DFT results

According to DFT (r2SCAN), the (100) surface of Si3C2Ge [I-4m2] (8.1 Å film) has a calculated bandgap of 0.00 eV.

At the HSE06@PBE level, the (001) surface of ferruccite (NaBF4) [No. 63] (3.5 Å thin film) shows a calculated bandgap of 9.64 eV.

At the PBE+D3 level, a two-dimensional (2D) nanosheet of ordered Sb2Se0.5Te2.5 [No. 12] (layer count 2) shows a calculated bandgap of 0.39 eV.

When bulk BaSe (Fm-3m) is measured, the band gap is 3.58 eV. At the PBE0@PBE level, rock-salt BaSe (001) (6.7 Å thin film) shows a calculated bandgap of 3.75 eV.

According to LAK, ordered In0.5Al0.5Sn2P [No. 187] has a calculated bandgap of 0.00 eV.

According to HSE06@PBE, Mg2ZnO3 [No. 12] has a calculated bandgap of 4.65 eV.

According to PBE+D3, InAl2N3 (11-20) [No. 156] (8.1 Å thin film) has a calculated bandgap of 1.09 eV.

According to DFT (r2SCAN), ScGa [No. 221] has a calculated bandgap of 0.00 eV.

According to HSEsol, PdPtCo2O4 [No. 10] has a calculated bandgap of 0.00 eV.

According to DFT (PBE), ordered In0.8Al0.2As0.4Sb0.6 (11-20) [No. 160] (4.5 Å thin film) has a calculated bandgap of 1.28 eV.

At the DFT (PBEsol) level, ordered Mg0.5Zn0.5SiO3 [No. 146] shows a calculated bandgap of 4.27 eV.

At the HSE06+D4 level, ordered Cs0.5Rb0.5Cl0.5Br0.5 [No. 99] shows a calculated bandgap of 5.83 eV.

In experiments on bulk CuInS2 (chalcopyrite, I-42d), the band gap is 1.5 eV. According to HSE03, chalcopyrite CuInS2 (110) [No. 122] (5.8 Å thin film) has a calculated bandgap of 1.75 eV.

As measured, bulk RbH (Fm-3m) has an optical gap of 4.91 eV (at an unstated temperature, by optical transmission). According to HSE06@PBE, rock-salt RbH (110) (12.6 Å thin film) has a calculated bandgap of 3.11 eV.

At the HSE06@PBE level, GaNbO4 [No. 65] shows a calculated bandgap of 3.52 eV.

As measured, Al0.75Ga0.25N (alloy, P63mc) has a band gap of 5.2 eV (film, doped, 295 K, photoluminescence). At the HSE06@PBE level, ordered Al0.75Ga0.25N [No. 215] shows a calculated bandgap of 4.68 eV.

According to DFT (PBEsol), Li16TaNbP8O [No. 146] has a calculated bandgap of 1.78 eV.

Experiment gives Al2O3 (sapphire, R-3c) a band gap of 9.0 eV (300 K). At the DFT (PBE) level, Al2O3 [No. 58] shows a calculated bandgap of 3.40 eV.

When bulk BaO (NaCl structure, Fm-3m) is measured, the band gap is 3.98 eV (2 K, direct, at X). At the PW91 level, B1 BaO (001) (8.4 Å thin film) shows a calculated bandgap of 2.20 eV.

At the AM05 level, Mg6As2PBr3 [No. 155] shows a calculated bandgap of 0.58 eV.

According to r2SCAN+D3(BJ)-ATM, ordered Ta0.5Nb0.5Se4 [No. 89] has a calculated bandgap of 0.00 eV.

Experiment gives bulk SnTe (rock salt, Fm-3m) a band gap of 0.18 eV. According to HSE03, the (001) surface of rock-salt SnTe [Fm-3m] (18.9 Å film) (remark: doubtful: the step to a band edge, which was taken from another method's bands, may not hold here) has a calculated bandgap of 0.39 eV.

At the PBE+D3(BJ) level, a two-dimensional (2D) nanosheet of ordered NbW0.5Mo0.5S4 [No. 8] (1L) shows a calculated bandgap of 0.00 eV.

As measured, HfNiSn (half-Heusler, F-43m) has a band gap of 0.22 eV (approximate, undoped). According to DFT (PBE), half-Heusler HfNiSn (110) (10.8 Å thin film) has a calculated bandgap of 0.00 eV.